DFT results

Zn4Si3GeO12 (space group P-1), at 5 GPa
functional: HSE06
calculated energy band gap: 5.54 eV

Al₆CoGe₂ (space group P-62c, no. 190)
functional: r²SCAN
E_form: 0.07 eV atom⁻¹

BiCu₂Sr₂Sb (space group P-4m2, no. 115)
functional: HSE06
calculated minimum direct band gap: 0.322 eV
modulus of rigidity (Hill average): 14.20 GPa
E_Hill: 38.60 GPa
elastic stiffness constant C11: 66.78 GPa
elastic stiffness constant C12: 50.59 GPa
elastic stiffness constant C13: 19.87 GPa

Co₃Rh₂ (space group Fmmm, no. 69), pressure: 5 GPa
functional: r²SCAN
mean density of states in a window of roughly ±0.2 eV centred on EF: 1.115 states/eV per atom
spin polarization near the Fermi level: -50.19 %
largest atomic spin magnetic moment: 2.047 μB

GaSeCl (space group Pmmn, no. 59)
functional: rev-vdW-DF2
cell volume per atom: 22.7 Å³ per atom

Ni₃Rh₅ (space group I-4m2, no. 119)
functional: r²SCAN
magnetization M: 0.71 μB/atom

Co4NiCu5 (space group Cm), -1.2% biaxial strain in the (100) plane
functional: PET-OMat-S (machine-learned potential)
E(ε) − E(0): 2.960 meV atom⁻¹
average of the two in-plane principal stresses (tension taken as positive): -3.492 GPa

PdPt₂IrSi₄ (space group Pm, no. 6)
functional: WC
remark: doubtful: it includes the strain energy of another functional's geometry
E_form: -0.70 eV atom⁻¹

PbCdSe2 (space group I-42d)
functional: r²SCAN
remark: doubtful: the cell is unstable against strain in DFT
elastic stiffness constant C11: 50.85 GPa
elastic stiffness constant C12: 41.11 GPa
elastic stiffness constant C13: 38.76 GPa
elastic stiffness constant C33: 38.76 GPa
elastic stiffness constant C44: -2.15 GPa

Ti₃SrO₇ (space group P2₁/m, no. 11), +2% axial strain along [100] at fixed cross-section
functional: r2SCANh
calculated minimum direct band gap: 4.087 eV

SnK₂MgS₄ (space group P-42m, no. 111), fixed MgAg₂SnS₄ cell
functional: HSE06
calculated minimum direct band gap: 2.896 eV

Ta₂FeBa₃O₉ (space group P-3m1, no. 164), ε_biax = -1.5% in the (0001) plane
functional: PBEsol+DMFT
calculated energy band gap: 1.59 eV

AgGdMg₂ (space group I4/mmm, no. 139), pressure: 3 GPa
functional: PBEsol
mean density of states in a window of roughly ±0.4 eV centred on EF: 0.960 states/eV per atom
largest atomic spin magnetic moment: 7.164 μB

NiYSb (space group F-43m, no. 216)
functional: PBEsol
density: 7.252 g/cm^3
mean nearest-neighbor separation: 2.716 Å
length of lattice vector a: 6.272 Å
⟨d⟩ from the Y site to its 4 NNs: 2.716 Å
observed: a = 6.312 Å (diffraction)

Mn₃V₄ (space group R-3m, no. 166)
functional: MACE-MPA-0 (machine-learned potential)
E_form: -0.26 eV atom⁻¹

In₃Cs₃P₂ (space group R-3m, no. 166)
functional: r²SCAN
cell volume per atom: 33.7 Å³ per atom

La8P4Se2S (space group C2/m), -1.6% uniaxial strain along [010]
functional: HSE12+SOC
mean density of states in a window of roughly ±0.4 eV centred on EF: 0.363 states/eV per atom

NiCo₁₀Fe (space group Pmm2, no. 25), pressure: 20 GPa
functional: HSEsol
mean density of states in a window of roughly ±0.4 eV centred on EF: 0.306 states/eV per atom
spin polarization near the Fermi level: -38.26 %
largest atomic spin magnetic moment: 3.024 μB

Ga₅InP₃As₃ (space group Pmm2, no. 25)
functional: MN12-SX
calculated energy band gap: 1.49 eV

PtSe (space group R-3m)
functional: optPBE-vdW
mean density of states in a window of roughly ±0.2 eV centred on EF: 0.572 states/eV per atom
Fermi-surface average of vF: 6.021 10⁵ m/s

Hg2ZnSb2 (space group P3m1), +1% biaxial strain in the (0001) plane
functional: PBEsol
mean density of states in a window of roughly ±0.2 eV centred on EF: 0.391 states/eV per atom
E(ε) − E(0): 1.214 meV atom⁻¹
average of the two in-plane principal stresses (tension taken as positive): 0.791 GPa

TiHf₃S₈, two-dimensional structure, under an in-plane biaxial strain of +3%
functional: GW (G0W0@PBE)
calculated energy band gap: 2.66 eV

Cd2Zn2SeTe3 (space group Fmm2)
functional: r²SCAN
mh* (harmonic average over directions): 0.230 m₀

Sr₂S₃ (space group P-1, no. 2)
functional: HISS
cell volume per atom: 25.9 Å³ per atom

Ni₃Ge (space group P6₃/mmc, no. 194)
functional: PBEsol
E_form: -0.31 eV atom⁻¹
observed: Ni3Ge (Pm-3m): formation enthalpy -117 kJ/mol

SnZnCl₆ (space group P3, no. 143)
functional: PET-MAD-S 1.6+D3(BJ) (machine-learned potential)
bulk modulus B: 26 GPa

Ge2Te5 (space group C2/m)
functional: PBEsol
cell volume per atom: 29.9 Å³ per atom

Mg₃P₂ (magnesium phosphide) (space group C2/m, no. 12), ε_biax = -0.8% in the (001) plane
functional: r²SCAN
calculated energy band gap: 1.82 eV
observed: unstrained Mg3P2 (Ia-3): band gap 1.6 eV (approximate value)

beta-tungsten
functional: r2SCAN+SOC
mean density of states in a window of roughly ±0.2 eV centred on EF: 0.326 states/eV per atom

Rb3ReO4 (space group Imm2), -1.2% uniaxial strain along [001]
functional: MACE-MPA-0+D3(BJ) (machine-learned potential)
remark: doubtful: it relaxed to a cell whose proportions differ from the given one's by over 8%
cell volume per atom: 22.0 Å³ per atom

Ni₂Mn (space group P2₁/m, no. 11)
functional: SevenNet-0 (machine-learned potential)
cell volume per atom: 11.3 Å³ per atom

AlIn₄N₄As (space group R3m, no. 160), under uniaxial strain of +1.2% in the [0001] direction
functional: r²SCAN
length of lattice vector a: 3.543 Å
unit cell dimension c: 45.99 Å
density: 6.149 g/cm^3
mean nearest-neighbor separation: 2.137 Å
d_min(Al–first shell): 1.872 Å
maximum distance from Al to its first-shell neighbors: 2.110 Å